r2SCAN run on CdIn2TeSSe2 (P1) finished: E_f = -0.69 eV/atom
AM05 run on TiNbMoPt (F4̄3m) finished: density of states N(E) averaged over approximately EF ± 0.2 eV = 0.951 states/eV per atom, Fermi-surface average of vF = 3.314 10⁵ m/s
HSE06 run on K₂Na₂PbO₄ (C2/m) finished: theoretical lowest direct band-gap energy E_dir = 2.431 eV
HSEsol run on MgRh2In (Fm-3m) (remark: without LO-TO splitting) finished: maximum zone-center phonon frequency (no LO-TO splitting) = 294 cm⁻¹
r2SCAN run on LiIrS₂ (R3̄m) finished: D_calc = 6.807 g/cm³, average nearest-neighbor distance ⟨dNN⟩ = 2.466 Å, a-axis lattice constant = 3.606 Å, unit-cell parameter c = 17.11 Å, average distance from the Li site to its 6 nearest neighbors = 2.661 Å
PET-OMAD-S (machine-learned potential) run on CaCdCu4O6 (Pmm2), -3% biaxial strain in the (100) plane (remark: without LO-TO splitting) finished: maximum zone-center phonon frequency (no LO-TO splitting) = 618 cm⁻¹
r2SCAN run on Th3P4-type Hf₃N₄, -3% uniaxial strain along [110] finished: atomic volume = 10.7 Å^3/atom; vs experimental value: unstrained Hf3N4 (I-43d): volume = 10.75 Å³/atom (diffraction)
r2SCAN run on CsRbK₂ZnAs₂ (R3m) finished: effective mass of electrons = 0.28 m_e
r2SCAN run on Ti₂Se₃ (R3̄c), +1% biaxial strain in the (0001) plane finished: density of states N(E) averaged over approximately EF ± 0.2 eV = 0.519 states/eV per atom, total energy per atom referenced to zero strain = 0.906 meV atom⁻¹, average in-plane stress (σxx + σyy)/2 (tensile > 0) = 0.997 GPa
WC run on Pt₂Si (I4/mmm), -1.2% biaxial strain in the (100) plane finished: theoretical band gap = 0.00 eV
WC run on W₂CrFe (Fm3̄m) (remark: doubtful: the run may have ended in a false, metastable or unconverged electronic or spin state) finished: magnetic moment per atom = 0.00 μB/atom
PBEsol run on BaMgSe2 (Pmmn) finished: atomic volume = 28.0 Å^3/atom